{"formula": "orthorhombic ZrTe5 (zirconium pentatelluride)", "sg": "Cmcm, orthorhombic", "case": "two-dimensional (2D) nanosheet, 2L", "xc": "DFT-LDA", "remark": "doubtful: the gap is so narrow that the bands may be crossed or inverted", "calculated smallest direct gap [eV]": 0.053, "experiment": "ZrTe5 (Cmcm): band gap 0.08 eV (monolayer, 2D topological insulator gap, at surface step edge)"}
{"formula": "orthorhombic MgSeTe4Zn4", "sg": "Imm2, orthorhombic", "case": "(100)-oriented surface, t_film = 8.7 Å", "xc": "GGA-PBE", "calculated smallest direct gap [eV]": 1.635}
{"formula": "β-silicon nitride", "xc": "HSEsol", "calculated smallest direct gap [eV]": 5.904, "experiment": "Si3N4 (cubic spinel, Fd-3m): band gap 4.8 eV (powder, soft X-ray absorption and emission spectroscopy)"}
{"formula": "cristobalite-type germania", "sg": "P4_12_12, tetragonal", "case": "(100)-oriented surface, t_film = 5.0 Å", "xc": "HSE06@PBE", "calculated smallest direct gap [eV]": 5.504, "experiment": "bulk GeO2 (rutile, P42/mnm): band gap 4.68 eV (10 K, optical absorption)"}
{"formula": "baddeleyite-type NOTa", "case": "(001)-oriented surface, t_film = 5.2 Å", "xc": "PBE0@PBE", "calculated smallest direct gap [eV]": 3.860, "experiment": "bulk NOTa (P21/c): smallest direct gap 2.67 eV (powder, optical)"}
{"formula": "zincblende cadmium telluride", "sg": "F-43m, cubic", "case": "(110)-oriented surface, t_film = 13.6 Å", "xc": "revPBE+D3", "calculated smallest direct gap [eV]": 1.471, "experiment": "bulk CdTe (β, F-43m): band gap 1.44 eV (300 K)"}
{"formula": "rhombohedral BiSSbTe2", "sg": "R3m, rhombohedral", "case": "two-dimensional (2D) nanosheet, 2L", "xc": "PBE0@PBE", "calculated smallest direct gap [eV]": 1.397}
{"formula": "rutile (titanium dioxide)", "case": "(110)-oriented surface, t_film = 9.7 Å", "xc": "rVV10", "calculated smallest direct gap [eV]": 1.468, "experiment": "bulk TiO2 (rutile, P42/mnm): smallest direct gap 3.2 eV"}
{"formula": "trigonal Hg2S2SeZn", "sg": "P3m1, trigonal", "case": "(11-20)-oriented surface, t_film = 4.2 Å", "xc": "HSE06 hybrid DFT", "calculated smallest direct gap [eV]": 2.446}
{"formula": "trigonal LaLuO3 (lanthanum lutetium oxide)", "sg": "P3m1, trigonal", "case": "(11-20)-oriented surface, t_film = 5.6 Å", "xc": "PBE0@PBE", "calculated smallest direct gap [eV]": 5.172, "experiment": "bulk LaLuO3 (perovskite, Pnma): optical gap 5.6 eV"}
{"formula": "rocksalt zinc oxide", "case": "(001)-oriented surface, t_film = 6.4 Å", "xc": "PBE0@PBE", "calculated smallest direct gap [eV]": 4.497, "experiment": "bulk ZnO (P63mc): band gap 3.2 eV (bulk)"}
{"formula": "orthorhombic HfMoO5", "sg": "Pmn2_1, orthorhombic", "case": "(100)-oriented surface, t_film = 7.7 Å", "xc": "GGA-PBEsol", "calculated smallest direct gap [eV]": 2.358}
{"formula": "In5P4As", "sg": "I-4m2", "case": "(100) surface, 4.2 Å film", "xc": "revPBE+D3(BJ)", "calculated smallest direct gap [eV]": 1.756}
{"formula": "monoclinic SSeSn", "sg": "P2/m, monoclinic", "xc": "PBEsol+D3", "calculated smallest direct gap [eV]": 0.948}
{"formula": "wurtzite aluminum antimonide", "sg": "P6_3mc, hexagonal", "case": "(11-20)-oriented surface, t_film = 6.5 Å", "xc": "HSE06@PBE", "calculated smallest direct gap [eV]": 1.425, "experiment": "bulk AlSb (zincblende, F-43m): smallest direct gap 2.39 eV (at zone centre, extrapolated to 0 K)"}
{"formula": "beta-tin(II) telluride", "case": "(001)-oriented surface, t_film = 12.6 Å", "xc": "HSE06 hybrid DFT", "remark": "doubtful: the k-points may have missed a band edge, or a crossing of bands", "calculated smallest direct gap [eV]": 1.001, "experiment": "bulk SnTe (Fm-3m): band gap 0.2 eV"}